{"formula": "YAG (Y3Al5O12)", "sg": "Ia-3d", "case": "on the r2SCAN structure", "xc": "HISS", "calculated band gap [eV]": 7.1, "measured": "band gap = 8.0 eV"}
{"formula": "Gd2Ba3P4S16", "sg": "Pbcn", "case": "at the r²SCAN equilibrium geometry", "xc": "PBE0", "calculated band gap [eV]": 4.1}
{"formula": "LaCsP4O12", "sg": "P21", "case": "at the r²SCAN equilibrium geometry", "xc": "G₀W₀@PBE", "calculated band gap [eV]": 8.7}
{"formula": "P-phase sodium niobium oxide", "sg": "Pbcm", "case": "at the r²SCAN equilibrium geometry", "xc": "evGW0", "calculated band gap [eV]": 4.4, "measured": "band gap = 3.48 eV"}
{"formula": "rock-salt RbCl", "sg": "Fm-3m", "case": "on the r2SCAN+rVV10 structure", "xc": "r2SCANh", "calculated band gap [eV]": 6.3, "measured": "band gap = 8.2 eV (NaCl type)"}
{"formula": "Zn3In2S6 (zinc indium sulfide)", "sg": "P3m1", "xc": "HSE06", "calculated band gap [eV]": 0.8, "measured": "band gap = 2.8 eV (optical absorption)"}
{"formula": "calcite-type gallium borate", "case": "at the r²SCAN equilibrium geometry", "xc": "CAM-B3LYP", "calculated band gap [eV]": 9.6}
{"formula": "tetragonal yttrium orthophosphate", "case": "at the r²SCAN equilibrium geometry", "xc": "HISS", "calculated band gap [eV]": 8.8, "measured": "band gap = 8.1 eV"}
{"formula": "chalcopyrite magnesium silicon phosphide", "case": "at the r²SCAN equilibrium geometry", "xc": "GLLB-SC", "calculated band gap [eV]": 2.5, "measured": "band gap = 2.34 eV (chalcopyrite, UV-vis-NIR transmittance)"}
{"formula": "orthorhombic LuFeO3", "sg": "Pnma", "xc": "revPBE", "calculated band gap [eV]": 0.7, "measured": "band gap = 2.06 eV (orthorhombic perovskite, powder, UV-vis absorbance)"}
{"formula": "ZrSeS", "sg": "P3m1", "xc": "OFR2", "calculated band gap [eV]": 0.7, "measured": "ZrSeS (P-3m1): band gap = 1.46 eV (single crystal, n-type, approximate)"}
{"formula": "K3YF6 (potassium hexafluoroyttrate)", "sg": "P21/c", "xc": "PBE0", "calculated band gap [eV]": 9.4}
{"formula": "La2ZrS5 (lanthanum zirconium sulfide)", "sg": "Pnma", "case": "at the r²SCAN equilibrium geometry", "xc": "r2SCANh", "calculated band gap [eV]": 2.0}
{"formula": "In6S7 (hexaindium heptasulfide)", "sg": "P21/m", "case": "at the r²SCAN equilibrium geometry", "xc": "r2SCANh", "calculated band gap [eV]": 0.9, "measured": "band gap = 0.93 eV (optical band-edge spectroscopy)"}
{"formula": "CsIO3 (cesium iodate)", "sg": "R3m", "case": "at the r²SCAN equilibrium geometry", "xc": "LC-ωPBE", "calculated band gap [eV]": 9.4, "measured": "band gap = 4.2 eV (powder)"}
{"formula": "Na2ZnGe2Se6", "sg": "I4/mcm", "xc": "PBE0", "calculated band gap [eV]": 3.1, "measured": "Na2ZnGe2Se6 (tetragonal): band gap = 2.36 eV"}